ordered AlP0.2As0.8 (space group R3m, rhombohedral)
functional: PET-OMat-S (machine-learned potential)
formation energy: -0.51 eV/atom

TaW4GeSi9 (space group I4mm)
functional: MACE-MPA-0 (machine-learned potential)
mean atomic volume: 13.8 Å³ per atom

ordered Zr0.5Ti0.5TaSi2 (space group Pmm2, orthorhombic)
functional: LDA
formation energy: -0.44 eV/atom

rhombohedral perovskite lanthanum gallium oxide, -1.5% biaxial strain parallel to (0001)
functional: GGA-PBEsol
mean atomic volume: 11.5 Å³ per atom
lab value: unstrained LaGaO3 (R-3c): volume 11.91 Å³/atom (diffraction)

sylvite (muriate of potash), at 4 GPa
functional: r2SCAN+rVV10
remark: without LO-TO splitting
highest Γ-point phonon frequency: 206 cm⁻¹
lab value: KCl (Fm-3m) at ambient pressure: highest zone-centre phonon 145.4 cm⁻¹

AlBP2 (space group R3m, rhombohedral)
functional: PW91
mean atomic volume: 16.4 Å³ per atom

BNT (space group P4/mmm, tetragonal)
functional: MACE-MPA-0 (machine-learned potential)
isotropic shear modulus μ (Hill approximation): 84.38 GPa
E_Hill: 217.4 GPa
elastic stiffness c11: 286.9 GPa
elastic stiffness c12: 95.43 GPa
elastic stiffness c13: 117.0 GPa
elastic stiffness c33: 313.9 GPa

ordered Ga0.5Al0.5P0.5As0.5 (space group Pmm2, orthorhombic), -0.5% biaxial strain parallel to (001)
functional: HSE03
computed bandgap: 1.83 eV